Crystal  Symmetry  System  Functional  Remark  Volume [Å^3/atom]  measured
Ra$_3$CaO$_4$  Cmmm  -  PET-MAD-S 1.6+D3(BJ) (machine-learned potential)  -  20.8  -
SrRh$_2$As$_2$  I4/mmm  -  SevenNet-0 (machine-learned potential)  -  20.8  -
MnFe2Al3  P4/mmm  at 8 GPa  DFT (PBEsol)  -  11.4  -
Ta$_3$In  P4/mmm  +2.4% biaxial strain in the (100) plane  MS2  -  18.8  -
L10 MnPd  P4/mmm  +0.5% biaxial strain in the (001) plane  PET-OMat-S (machine-learned potential)  doubtful: it relaxed to a cell whose proportions differ from the given one's by over 8%  15.2  unstrained MnPd (P4/mmm): volume 14.84 Å³/atom (diffraction)
Mg$_3$Pd$_4$Al$_2$  P$\bar{3}$m1  -  DFT-LDA  -  14.7  -
LuMoO$_4$Br  P$\bar{1}$  -  HSE06 hybrid DFT  -  17.4  -
CaLu$_3$  P$\bar{6}$m2  -  r2SCAN meta-GGA  -  31.7  -
Ta4W  R-3m  -1.5% uniaxial strain along [11-20]  DFT (PBEsol)  -  17.1  -
Fe$_3$GaAl$_2$  P4/mmm  -  PET-OMat-S (machine-learned potential)  -  12.0  -
MgCu$_4$P$_2$  P4$_2$/mnm  -  r2SCAN meta-GGA  -  13.5  -
Ti$_6$Ga$_2$C  P4/mmm  +1% uniaxial strain along [001]  DFT-LDA  -  14.4  -
Zn2SnSiAs4  I-42m  at 1 GPa  r2SCAN meta-GGA  -  22.9  -
Cs$_2$AgTlF$_6$  Fm$\bar{3}$m  -  GAM  -  20.6  -
InGa$_2$P$_3$  C222$_1$  -  r2SCAN meta-GGA  -  22.0  -
Pd$_2$AuZn$_3$  P4/mmm  +0.5% biaxial strain in the (001) plane  HSE06 hybrid DFT  -  14.8  -